SOGGA run on CdZn4Te5 in #156 finished: E_form = -0.33 eV atom⁻¹
r2SCAN run on YSH in #187, +1.6% biaxial strain in the (11-20) plane, other dimensions held finished: mean NN distance = 2.410 angstrom, shortest S–neighbor distance in the first coordination shell = 2.885 angstrom, longest center-to-vertex distance in the S coordination polyhedron = 2.909 angstrom
PBEsol run on CaGa2 in P63/mmc finished: lattice parameter a = 4.430 angstrom, unit-cell parameter c = 7.206 angstrom, crystal density = 4.868 g/cc, mean NN distance = 2.742 angstrom; vs experiment: a = 4.471, c = 7.392 Å (Guinier powder XRD)
PET-OMat-S (machine-learned potential) run on GaB2 in #191 finished: volume per atom = 9.8 Å3/atom
mBJ run on Cs2PbSeSO8 in R3m finished: conduction-band effective mass = 0.94 m0
r2SCAN run on MgZnO2 in #65, +1% biaxial strain in the (001) plane, other dimensions held finished: calculated electronic band gap = 2.52 eV; vs experiment: Mg0.5Zn0.5O (alloy): band gap 4.5 eV (film, metastable solid solution)
LDA run on η-Mn3N2, -0.8% uniaxial strain along [001] finished: net magnetic moment μ = 0.00 Bohr magnetons per atom
PET-OMat-S (machine-learned potential) run on AuAl in #198 finished: volume per atom = 17.1 Å3/atom
r2SCAN run on Cd5STe4 in R3m, on the lattice of Hg5STe4 finished: calculated electronic band gap = 0.72 eV
r2SCAN run on SnPb3C2Ge2 in Pmm2, -1.6% biaxial strain in the (001) plane finished: longest center-to-vertex distance in the Sn coordination polyhedron = 2.257 angstrom, strain perpendicular to the (001) plane = 1.653 %
HSE06 run on La2YO3 in #164, -2.4% biaxial strain in the (0001) plane finished: calculated electronic band gap = 0.00 eV
SevenNet-0 (machine-learned potential) run on TaZrC in #157 finished: E_form = -0.62 eV atom⁻¹
LAK run on L12 Fe3Ga, +2% biaxial strain in the (001) plane finished: calculated electronic band gap = 0.00 eV
LDA run on GeBiTe3 in #148, +4.5% uniaxial strain along [1-100] finished: wavenumber of the lowest-lying optical phonon at the Brillouin zone centre (negative if imaginary) = 33.56 cm⁻¹
r2SCAN run on Sr2AgO2Cl in R-3m (remark: without LO-TO splitting) finished: highest Γ-point phonon frequency = 540 cm⁻¹
PET-MAD-S 1.6 (machine-learned potential) run on NbAs in #129, on the lattice of HfAs finished: wavenumber of the lowest-lying optical phonon at the Brillouin zone centre (negative if imaginary) = -35.98 cm⁻¹
PBEsol run on Ba4Mg2PdAuSn4 in #44 finished: incompressibility = 34 GPa
HSE06 run on ScGaAl2N4 in R3m, +2.25% biaxial strain in the (0001) plane finished: calculated electronic band gap = 3.69 eV
evGW0@PBEsol run on Rh2O3(II)-type Ga2O3, +2% uniaxial strain along [001] finished: calculated minimum vertical band gap = 4.506 eV; vs experiment: unstrained Ga2O3 (β, C2/m): smallest direct gap 4.9 eV (ARPES)
r2SCAN+D3(BJ) run on SrZnO2 in Pnma finished: E_form = -2.37 eV atom⁻¹
HSE06 run on AuIn2 in Fm-3m, +1.6% uniaxial strain along [111], other dimensions held finished: calculated electronic band gap = 0.00 eV; vs experiment: unstrained AuIn2 (Fm-3m): band gap 0 eV (a metal, no gap)
PBEsol run on InPS3Se in P1 finished: polycrystalline shear wave velocity = 1.823 km s⁻¹, elastic Debye temperature θD = 206.8 K
PBEsol run on 2H-ScCuO2 in #194, at 7.5 GPa finished: wavenumber of the lowest-lying optical phonon at the Brillouin zone centre (negative if imaginary) = 36.13 cm⁻¹
vdW-DF-cx run on Ti3IrRhIn3 in #174 finished: volume per atom = 17.4 Å3/atom
PET-OMat-S (machine-learned potential) run on PbSiO3 in #221, -3% biaxial strain in the (001) plane finished: E(ε) − E(0) = 15.59 meV atom⁻¹, ⟨σ∥⟩ (tension positive) = -8.098 GPa
MACE-MPA-0 (machine-learned potential) run on Sr3PtO4 in #139 finished: E_form = -2.24 eV atom⁻¹
HSE06 run on B2NP in #31, -0.75% uniaxial strain along [010] finished: calculated electronic band gap = 1.43 eV
GW (G0W0 from HSE06) run on Cu2InAlSe4 in #121 finished: calculated electronic band gap = 1.12 eV
HSE06 run on Ba3BeN2O in P4/mmm finished: E_form = -1.21 eV atom⁻¹
PET-OMat-S (machine-learned potential) run on SrCaSn2Te2S2 in P2/m finished: incompressibility = 42 GPa
SevenNet-l3i5 (machine-learned potential) run on Ta5W in #164 (remark: without LO-TO splitting) finished: highest Γ-point phonon frequency = 181 cm⁻¹
r2SCAN run on Mg2Zn4Se5Te in #156 (remark: without LO-TO splitting) finished: highest Γ-point phonon frequency = 321 cm⁻¹